We ran DD-RSH-CAM on vanadium replacing Cd (site 3 of 4) in monoclinic MgCd₂STe₂ (space group No. 8) (1 in 12) and found that its theoretical widest band gap in the vicinity of the Fermi level is 1.978 eV, its theoretical energy gap between occupied and unoccupied states is 1.978 eV, its total magnetic moment per cell is 3 μ_B and its max. atomic spin moment ms is 2.683 μ_B.
When Rb_Ba (8-fold site) in rhombohedral Ba₄IrO₆ (space group No. 167) (1 in 16) is calculated with r²SCAN, the theoretical widest band gap in the vicinity of the Fermi level is 1.457 eV and the theoretical energy gap between occupied and unoccupied states is 0.000 eV.
When Zr substituting for Mg (4-fold site) in Mg2Mo3O8 (space group P63mc) (1 in 4) is calculated with HSE06 (remark: doubtful: this method may have relaxed the cell to another structure than the given one), the theoretical widest band gap in the vicinity of the Fermi level is 0.836 eV and the theoretical energy gap between occupied and unoccupied states is 0.218 eV.
We ran DD-r2SCANH on neutral V_Sc (site 2 of 4) in orthorhombic Y₂Sc₄InN₇ (space group No. 44) (28-atom cell) (remark: doubtful: the moment doesn't fit the electron count, so bands are partly filled on this k-mesh) and found that its theoretical widest band gap in the vicinity of the Fermi level is 0.827 eV, its theoretical energy gap between occupied and unoccupied states is 0.000 eV, its total magnetic moment per cell is 1.75 μ_B and its max. atomic spin moment ms is 0.512 μ_B.
When Na_Cd in stannite-type Cu₂CdSnTe₄ (1 in 4) is calculated with r²SCAN, the theoretical widest band gap in the vicinity of the Fermi level is 0.267 eV and the theoretical energy gap between occupied and unoccupied states is 0.000 eV.
We ran DD-PBE0 on geikielite (magnesium metatitanate) (space group No. 148) and found that its theoretical widest band gap in the vicinity of the Fermi level is 5.842 eV and its theoretical energy gap between occupied and unoccupied states is 5.842 eV. Experimentally, it has a band gap of 3.7 eV (geikielite).
We ran r2SCAN+D3(BJ)-ATM on Nb_Ge in chalcopyrite cadmium germanium phosphide (space group No. 122) (1 in 8) (remark: doubtful) and found that its theoretical widest band gap in the vicinity of the Fermi level is 0.415 eV. In the lab, undoped CdGeP2 (chalcopyrite, I-42d) shows a band gap of 1.8 eV (298 K).
We ran HSE06 on a neutral Al vacancy (site 2 of 2) in Ga2Al3As5 (space group C2) (40-atom cell) and found that its theoretical widest band gap in the vicinity of the Fermi level is 1.212 eV, its theoretical energy gap between occupied and unoccupied states is 0.442 eV, its total magnetic moment per cell is 3 μ_B and its max. atomic spin moment ms is 0.329 μ_B.
When neutral V_Te in tetragonal Ag₂HgSnTe₄ (space group No. 121) (32-atom cell) is calculated with HSE06, the theoretical widest band gap in the vicinity of the Fermi level is 0.505 eV and the theoretical energy gap between occupied and unoccupied states is 0.505 eV.
We ran rVV10 on trigonal Sn₃Br₂I₄ (space group No. 164) and found that its theoretical widest band gap in the vicinity of the Fermi level is 1.524 eV and its theoretical energy gap between occupied and unoccupied states is 1.524 eV.
We ran r2SCAN0 on Ge substituting for Si in Bi2SiO5 (space group Cmc21) (1 in 4) and found that its theoretical widest band gap in the vicinity of the Fermi level is 5.127 eV and its theoretical energy gap between occupied and unoccupied states is 5.127 eV.
We ran HSE06 on In2GaP2As (space group Cm) and found that its theoretical widest band gap in the vicinity of the Fermi level is 1.195 eV and its theoretical energy gap between occupied and unoccupied states is 1.195 eV.
We ran PBEsol on rhombohedral BeCd₄SSe₄ (space group No. 160) and found that its theoretical widest band gap in the vicinity of the Fermi level is 0.754 eV and its theoretical energy gap between occupied and unoccupied states is 0.754 eV.
We ran HSE06 on neutral Rb_Ag in monoclinic RbKAgP (space group No. 11) (32-atom cell) and found that its theoretical widest band gap in the vicinity of the Fermi level is 1.357 eV and its theoretical energy gap between occupied and unoccupied states is 1.357 eV.
When In_Cd in monoclinic ordered Mg₀.₂₅Cd₀.₂₅Zn₀.₅O (space group No. 10) (1 in 4) is calculated with HSE06, the theoretical widest band gap in the vicinity of the Fermi level is 1.896 eV and the theoretical energy gap between occupied and unoccupied states is 0.000 eV.
We ran LDA on a neutral Ga vacancy (site 2 of 2) in In2Ga3P5 (space group I-4m2) (30-atom cell) and found that its theoretical widest band gap in the vicinity of the Fermi level is 0.725 eV and its theoretical energy gap between occupied and unoccupied states is 0.000 eV. When Ga0.6In0.4P (alloy, F-43m) is measured, the optical gap is 1.85 eV (continuous film 3-3.5 nm thick on GaP(111), made by In ion implantation and annealing, optical absorption edge extrapolation).
We ran r2SCAN+D4 on neutral V_Zn in orthorhombic RbAgZnS₂ (space group No. 67) (40-atom cell) (remark: doubtful: the moment doesn't fit the electron count, so bands are partly filled on this k-mesh) and found that its theoretical widest band gap in the vicinity of the Fermi level is 2.436 eV and its theoretical energy gap between occupied and unoccupied states is 0.000 eV. In the lab, undoped RbAgZnS2 (alloy, I4/mmm) shows a band gap of 2.05 eV (UV-vis diffuse reflectance).
When chalcopyrite AGSe (space group No. 122) is calculated with DSH, the theoretical widest band gap in the vicinity of the Fermi level is 1.836 eV and the theoretical energy gap between occupied and unoccupied states is 1.836 eV. In experiments on it, the band gap is 1.83 eV.
We ran HISS on Sb substituting for In (site 1 of 2) in bixbyite In2O3 (space group Ia-3) (1 in 16) and found that its theoretical widest band gap in the vicinity of the Fermi level is 2.219 eV and its theoretical energy gap between occupied and unoccupied states is 1.610 eV. In experiments on In2O3 (Ia-3), the optical gap is 3.75 eV (direct, undoped).
We ran EV93 on neutral Zn_Cd in a sheet of CdZn₂Se₃ (36-atom cell) and found that its theoretical widest band gap in the vicinity of the Fermi level is 2.388 eV and its theoretical energy gap between occupied and unoccupied states is 2.388 eV.
We ran LDA on monoclinic hafnium germanate (space group No. 15) and found that its theoretical widest band gap in the vicinity of the Fermi level is 4.200 eV and its theoretical energy gap between occupied and unoccupied states is 4.200 eV.
When triclinic K₂WO₃S (space group No. 2) is calculated with HISS, the theoretical widest band gap in the vicinity of the Fermi level is 5.219 eV and the theoretical energy gap between occupied and unoccupied states is 5.219 eV.
When Cd_S (site 1 of 2) in trigonal sulphur (space group No. 154) (5.56% Cd) is calculated with HSE06+D3(BJ), the theoretical widest band gap in the vicinity of the Fermi level is 2.019 eV and the theoretical energy gap between occupied and unoccupied states is 2.019 eV. Experiment gives undoped S (native sulfur, Fddd) a band gap of 2.6 eV (approximate).
We ran HSE06+D3(BJ) on In_Al in trigonal Mg₂Al₂Se₅ (space group No. 164) (1 in 8) and found that its theoretical widest band gap in the vicinity of the Fermi level is 1.989 eV and its theoretical energy gap between occupied and unoccupied states is 1.989 eV.
We ran HSE06 on neutral V_Se (next to 2 Cd, 1 Hg and 1 Zn) in monoclinic Cd₃HgZn₂Se₆ (space group No. 8) (36-atom cell) and found that its theoretical widest band gap in the vicinity of the Fermi level is 1.855 eV and its theoretical energy gap between occupied and unoccupied states is 1.855 eV.
When trigonal LaCrP₂O₈ (space group No. 147) is calculated with WC, the theoretical widest band gap in the vicinity of the Fermi level is 2.286 eV and the theoretical energy gap between occupied and unoccupied states is 2.286 eV.
We ran HSE06 on beta-CuCNS (space group No. 186) and found that its theoretical widest band gap in the vicinity of the Fermi level is 3.496 eV and its theoretical energy gap between occupied and unoccupied states is 3.496 eV. Measurements on it find a band gap of 3.6 eV.
When P substituting for O (2-fold site) in Al5N3O3 (space group Pmm2) (1 in 12) is calculated with AM05 (remark: doubtful), the theoretical widest band gap in the vicinity of the Fermi level is 1.006 eV.
We ran r2SCAN+rVV10 on a neutral Mg vacancy in MgZn3Se4 (space group P-43m) (32-atom cell) (remark: doubtful: the moment doesn't fit the electron count, so bands are partly filled on this k-mesh) and found that its theoretical widest band gap in the vicinity of the Fermi level is 1.966 eV and its theoretical energy gap between occupied and unoccupied states is 0.000 eV.
When neutral Ag_Na in tetragonal NaAg₂PS₄ (space group No. 121) (32-atom cell) is calculated with HSE06, the theoretical widest band gap in the vicinity of the Fermi level is 2.188 eV and the theoretical energy gap between occupied and unoccupied states is 2.188 eV.
When P substituting for As (site 1 of 3) in SbAs3Te6 (space group P21/m) (1 in 12) is calculated with GW (G0W0 from r2SCAN), the theoretical widest band gap in the vicinity of the Fermi level is 0.633 eV and the theoretical energy gap between occupied and unoccupied states is 0.633 eV.
When FrRbSb3 (space group Fmmm) is calculated with HISS, the theoretical widest band gap in the vicinity of the Fermi level is 0.520 eV and the theoretical energy gap between occupied and unoccupied states is 0.520 eV.